{"formula": "cubic perovskite rubidium lead bromide", "xc": "PBE", "shear modulus (Hill average) [GPa]": 7.47, "Young's modulus (Hill average) [GPa]": 19.78, "elastic constant C11 [GPa]": 43.67, "elastic constant C12 [GPa]": 6.30, "elastic constant C44 [GPa]": 3.59}
{"formula": "rock-salt CrN", "sg": "Fm-3m", "xc": "PBE", "remark": "not the ground state", "density of states within about 0.2 eV of the Fermi level [states/eV per atom]": 1.124, "mean Fermi velocity [10⁵ m/s]": 2.131, "spin polarisation near the Fermi level [%]": 73.30, "shear modulus (Hill average) [GPa]": 105.3, "Young's modulus (Hill average) [GPa]": 270.1, "elastic constant C11 [GPa]": 378.7, "observed": "Young's modulus 400 GPa (298 K); CrN (Fm-3m): C11 540 GPa (film, X-ray diffraction strain analysis of a polycrystalline coating)"}
{"formula": "PdBi2", "sg": "P31m, no. 157", "xc": "MACE-MPA-0 (machine-learned potential)", "volume [Å³ per atom]": 26.4, "observed": "PdBi2 (I4/mmm): volume 24.46 Å³/atom (diffraction)"}
{"formula": "TiWN2", "sg": "P-6m2, no. 187", "xc": "LDA", "computed band gap [eV]": 0.00}
{"formula": "ordered Si1.5Ge0.5C", "sg": "Imm2, no. 44", "case": "biaxially strained by -1% in the (001) plane", "xc": "PBE", "density of states within about 0.2 eV of the Fermi level [states/eV per atom]": 0.136, "mean in-plane stress, positive in tension [GPa]": -1.954}
{"formula": "Ga8P3NAs4", "sg": "R3m, no. 160", "case": "biaxially strained by -0.75% in the (0001) plane", "xc": "PBE", "remark": "doubtful: it includes the strain energy of another functional's geometry", "energy relative to the unstrained cell [meV/atom]": 6.277}
{"formula": "HfTiC2", "sg": "Pmmn", "xc": "PBEsol", "volume [Å³ per atom]": 11.1}
{"formula": "ordered Zr0.5Ti0.5S2", "sg": "P-3m1, no. 164", "case": "biaxially strained by -1.2% in the (0001) plane", "xc": "HSE06", "remark": "doubtful: the step to a band edge, which was taken from another method's bands, may not hold here", "computed smallest direct gap [eV]": 1.121}
{"formula": "ordered MgSe0.25Te0.75", "sg": "P3m1, no. 156", "case": "biaxially strained by -1% in the (0001) plane", "xc": "PBE", "lattice constant a [Å]": 4.474, "lattice constant c [Å]": 14.80, "density [g/cm³]": 3.617, "mean distance to the nearest neighbour [Å]": 2.718, "shortest distance from Se to its first shell of neighbours [Å]": 2.590, "longest distance from Se to its first shell of neighbours [Å]": 2.674}
{"formula": "RuRhAl2", "sg": "P4/mmm, no. 123", "xc": "PBEsol", "density of states within about 0.2 eV of the Fermi level [states/eV per atom]": 0.419, "mean Fermi velocity [10⁵ m/s]": 5.434, "shear modulus (Hill average) [GPa]": 120.5, "Young's modulus (Hill average) [GPa]": 305.1, "elastic constant C11 [GPa]": 364.4, "elastic constant C12 [GPa]": 144.0}
{"formula": "CdPbSSe", "sg": "R3m, no. 160", "xc": "SevenNet-0 (machine-learned potential)", "formation energy [eV per atom]": -0.52}
{"formula": "ZrTaC2", "sg": "P4/mmm, no. 123", "xc": "PBE", "volume [Å³ per atom]": 12.0}
{"formula": "TiMoS4", "sg": "P-6m2, no. 187", "case": "using the WMoS4 cell parameters", "xc": "PBE+D3(BJ)", "remark": "doubtful", "density of states within about 0.2 eV of the Fermi level [states/eV per atom]": 0.160}
{"formula": "RuCoSi4", "sg": "P4/mmm, no. 123", "case": "at 4 GPa", "xc": "PBE", "density of states within about 0.2 eV of the Fermi level [states/eV per atom]": 0.413}
{"formula": "Heusler AuCuZn2", "sg": "Fm-3m", "case": "-2% uniaxial strain along [111]", "xc": "SevenNet-l3i5 (machine-learned potential)", "volume [Å³ per atom]": 14.7, "observed": "unstrained AuCuZn2 (Fm-3m): volume 14.38 Å³/atom (diffraction)"}
{"formula": "NbMoTe3", "sg": "P21/m", "case": "on the lattice of NbMoSe3", "xc": "SCAN", "density of states within about 0.2 eV of the Fermi level [states/eV per atom]": 0.479}